Calculated properties

Task: estimate the DFT (LDA) result for BeZn3S4 [P3m1].
Answer: volume per atom 17 Å^3/atom

Q: What does DFT-PBEsol give for O₃PbZr [P4mm, tetragonal] ((100) plane strained biaxially by +2.4%)?
A: The volume per atom is 15 Å^3/atom.
As measured, unstrained O3PbZr (Pbam) has a volume of 14.27 Å³/atom (100 K, diffraction).

Task: estimate the PET-OMAD-S (machine-learned potential) result for α-LiNOSi.
Answer: volume per atom 10 Å^3/atom

Task: estimate the PBE+D3(BJ) result for rock-salt CdSe (starting from the halite prototype).
Answer: volume per atom 23 Å^3/atom
In experiments on CdSe (P63mc), the volume is 28.05 Å³/atom (diffraction).

Q: What does MACE-MPA-0 (machine-learned potential) give for Ba-I?
A: The volume per atom is 62 Å^3/atom.
In experiments on it, the volume is 62.50 Å³/atom (5 K, diffraction).

Q: What does DFT (LDA) give for Co2NiGe6 [P-3m1] (at 12 GPa)?
A: The volume per atom is 13 Å^3/atom.

Q: What does Stillinger-Weber (force field) give for Hg₆S₅Te [P3m1, trigonal]?
A: The volume per atom is 26 Å^3/atom.

Q: What does DFT-PBE give for monoclinic Li₂O₃Ti ((100) plane strained biaxially by -1%)?
A: The volume per atom is 9 Å^3/atom.
As measured, unstrained Li2O3Ti (C2/c) has a volume of 8.86 Å³/atom (diffraction).

Task: estimate the DFT-r2SCAN result for CdCu₂O₄Sn [P-3m1, trigonal].
Answer: volume per atom 14 Å^3/atom

Q: What does MACE-MPA-0 (machine-learned potential) give for NbO₆RuSr₂ [I4/m, tetragonal]?
A: The volume per atom is 13 Å^3/atom.

Task: estimate the PBE+D3(BJ) result for ordered W₀.₅Mo₀.₅S₀.₇₅Se₁.₂₅ [Cm, monoclinic] ((100) plane strained biaxially by +2%).
Answer: volume per atom 19 Å^3/atom

Q: What does PET-OMat-S (machine-learned potential) give for PbSe₂Te₂Zn₃ [R3m, rhombohedral]?
A: The volume per atom is 32 Å^3/atom.

Task: estimate the vdW-DF-cx result for Hf₃SSe₄Te [Cm, monoclinic].
Answer: volume per atom 25 Å^3/atom

Task: estimate the MACE-MPA-0 (machine-learned potential) result for C₅W₄Zr [P-6m2, hexagonal].
Answer: volume per atom 11 Å^3/atom

Q: What does DFT-PBE give for CGa₂Ge [P6₃/mmc, hexagonal]?
A: The volume per atom is 15 Å^3/atom.

Q: What does DFT-PBEsol give for Mo₅N₆Zr [C2/m, monoclinic] ((010) plane strained biaxially by +3%)?
A: The volume per atom is 11 Å^3/atom.